{"formula": "rock-salt gallium nitride", "xc": "CHGNet 0.3.0 (machine-learned potential)", "volume per atom [Å³ per atom]": 9.8, "measured": "GaN (P63mc): volume 11.52 Å³/atom (diffraction)"}
{"formula": "titanium dioxide(B)", "xc": "Buckingham (force field)", "volume per atom [Å³ per atom]": 11.9, "measured": "TiO2 (P42/mnm): volume 10.41 Å³/atom (diffraction)"}